Calculated properties

compound, symmetry, case, expt., theory, remark, result
Cd2 S3 Se1 Zn2, No. 156, +1.5% biaxial strain in the (0001) plane, -, PBE0@PBE, -, calculated smallest valence-to-conduction band gap at the same k-point 2.959 eV
defect chalcopyrite CdIn2Te4, No. 82, -0.8% uniaxial strain along [001], "unstrained CdIn2Te4 (I-4): a = 6.19 Å; unstrained CdIn2Te4 (defect chalcopyrite, I-4): density = 5.9 g/cm³", DFT-PBEsol, -, a-axis lattice constant 6.253 angstrom; length of lattice vector c 12.32 angstrom; density ρ 5.876 g/cm^3; mean nearest-neighbour distance 2.807 angstrom; shortest Cd nearest-neighbour distance 2.820 angstrom; maximum distance from Cd to its first-shell neighbors 2.820 angstrom
C14 Laves phase TiFe2, No. 194, -4.5% biaxial strain in the (0001) plane, "unstrained TiFe2 (P63/mmc): a = 4.796, c = 7.833 Å (diffraction)", DFT-PBEsol, -, a-axis lattice constant 4.447 angstrom; length of lattice vector c 7.955 angstrom; density ρ 7.778 g/cm^3; mean nearest-neighbour distance 2.362 angstrom; shortest Ti nearest-neighbour distance 2.626 angstrom; maximum distance from Ti to its first-shell neighbors 2.873 angstrom
GdFePt, Imma, -, -, PET-OMat-S (machine-learned potential), without LO-TO splitting, ω_max(Γ) 228 cm^-1